Computed values

## zinc tin oxide (ZnSnO3) (space group #12)
PBE0@PBE results
calculated band gap: 3.3 eV
observed: ZnSnO3 (R-3): optical gap = 3.7 eV (at an unstated temperature, by optical absorption)

## AlBAs2 (space group #12), using the AlBSb2 cell parameters
rev-vdW-DF2 results
density of states within about 0.2 eV of the Fermi level: 0.421 states/eV per atom

## Ta3TiC4 (space group Pmmm), +3% uniaxial strain along [010]
DFT (LDA) results
remark: doubtful: the k-mesh, or the interpolation on it, may be too coarse
density of states within about 0.2 eV of the Fermi level: 0.341 states/eV per atom

## Ti3ZrO8 (space group Amm2)
DFT-PBE results
density: 3.969 g/cm³
mean distance to the nearest neighbour: 1.897 Å
lattice constant a: 3.799 Å
lattice constant b: 6.223 Å
lattice constant c: 12.84 Å
mean distance from the Ti site to its 4 nearest neighbours: 1.913 Å

## Co-Ni-Cu-Ga compound CoNiCuGa (space group #216)
DFT-PBEsol results
net magnetic moment: 0.3 μB/atom

## Pb3Ge3WO12 (space group #146), under biaxial strain of -1% in the (0001) plane
DFT-PBEsol results
lattice constant a: 11.29 Å
lattice constant c: 8.714 Å
density: 6.291 g/cm³
mean distance to the nearest neighbour: 1.857 Å
shortest distance from Pb to its first shell of neighbours: 2.362 Å
longest distance from Pb to its first shell of neighbours: 2.442 Å

## Ru-Co compound Ru4Co (space group #166)
DFT-PBEsol results
remark: doubtful: it includes the strain energy of another functional's geometry
formation energy: 0.2 eV/atom

## W-Mo compound W2Mo3 (space group #12), uniaxially strained by +1% along [001]
EAM (force field) results
energy relative to the unstrained cell: 1.621 meV/atom
uniaxial stress, positive in tension: 3.244 GPa

## B20 NiSi (space group P213), +2.4% biaxial strain in the (001) plane, other dimensions held
PW91 results
density of states within about 0.2 eV of the Fermi level: 0.351 states/eV per atom

## Co-Au-Sn compound Co3Au3Sn2 (space group #166)
DFT (LDA) results
net magnetic moment: 0.4 μB/atom

## NiAs-type CrTe (space group #194), under biaxial strain of -3% in the (0001) plane
DFT-PBEsol results
calculated band gap: 0.0 eV
observed: unstrained CrTe (B8_1 (NiAs type), P63/mmc): band gap = 0 eV (metallic, no gap)

## Si2GeO6 (space group #5), under biaxial strain of +2.25% in the (001) plane
DFT-PBE results
mean electron effective mass: 0.54 m_e

## cubic PbCsBr3
PBEsol+D3(BJ) results
mean electron effective mass: 0.20 m_e

## GaIn3Se3S (space group #156)
DFT-HSE06 results
calculated smallest direct gap: 1.229 eV

## 1T-SnSe2 (space group P-3m1)
GW (G0W0 from PBE) results
calculated band gap: 0.7 eV
observed: band gap = 1.03 eV (n-type)

## GaIn7TeSe7 (space group #156)
DFT (LDA) results
remark: doubtful: it includes the strain energy of another functional's geometry
formation energy: -0.4 eV/atom

## Mn4N (space group Pm-3m)
DFT-PBEsol results
remark: doubtful
net magnetic moment: 0.3 μB/atom
observed: saturation moment per atom = 0.228 μB (powder, 77 K, Faraday balance)

## B4NAs3 (space group R3m)
GFN1-xTB (tight binding) results
volume: 11 Å³/atom

## bismuthinite (Bi2S3), using the Bi2Se3 cell parameters
HSE06@PBE results
calculated smallest direct gap: 2.037 eV
observed: Bi2S3 (Pnma): smallest direct gap = 1.7 eV (electrodeposited film)

## As2Te3, isolated sheet, uniaxial strain of -1.5% parallel to the shortest primitive vector
DFT-PBEsol results
lowest optical phonon at the zone centre (negative if imaginary): 36.38 cm⁻¹

## half-Heusler MgCuSb (space group F-43m)
AM05 results
calculated band gap: 0.0 eV

## PtVSSe3 (space group #156), under biaxial strain of +0.8% in the (0001) plane
PBE+D3(BJ) results
volume: 19 Å³/atom

## barium titanium oxide (Ba4Ti3O10) (space group #64), ε = +2.4% along [010], all other strain components zero
MACE-MPA-0 (machine-learned potential) results
energy relative to the unstrained cell: 4.782 meV/atom
uniaxial stress, positive in tension: 4.275 GPa

## Ni-Fe compound Ni3Fe (space group #166), under biaxial strain of +2% in the (0001) plane
DFT-PBEsol results
density of states within about 0.2 eV of the Fermi level: 1.245 states/eV per atom
mean Fermi velocity: 2.597 10⁵ m/s
spin polarisation near the Fermi level: -70.34 %
largest spin moment on one atom: 2.507 μB
energy relative to the unstrained cell: 11.30 meV/atom
mean in-plane stress, positive in tension: 8.390 GPa
observed: unstrained Ni3Fe (Cu3Au type, Pm-3m): ordered moment = 2.97 μB (for Fe, ordered, neutron diffraction)

## rock salt SrSe, uniaxially strained by -2.4% along [001]
DFT-PBEsol results
static dielectric constant: 11
observed: unstrained SrSe (Fm-3m): static permittivity = 8.5

## cesium rubidium zirconium chloride (CsRbZrCl6) (space group #216), uniaxially strained by -1.6% along [110]
PET-OMAD-S (machine-learned potential) results
energy relative to the unstrained cell: 0.399 meV/atom
uniaxial stress, positive in tension: -0.283 GPa

## CdGeAs4P2 (space group P-6m2)
PBE+D3(BJ) results
density of states within about 0.2 eV of the Fermi level: 0.335 states/eV per atom

## lanthanum silver tantalum oxide (LaAgTa2O7) (space group #119), uniaxially strained by -3% along [110]
DFT-PBEsol results
energy relative to the unstrained cell: 6.712 meV/atom
uniaxial stress, positive in tension: -4.888 GPa

## GaInNSb (space group #25)
PBE+D3(BJ) results
remark: doubtful
density of states within about 0.2 eV of the Fermi level: 0.287 states/eV per atom

## pyrite-type MgTe2 (space group Pa-3), +3% biaxial strain in the (111) plane
DFT-r2SCAN results
remark: doubtful
hole mass (harmonic mean over directions): 0.593 m_e

## ZrTi2N3 (space group P-3m1), P3m1 order with 17% unlike pairs
PET-OMat-S (machine-learned potential) results
formation energy: -1.8 eV/atom

## Hf2NS (space group #25)
DFT-PBE results
formation energy: -1.3 eV/atom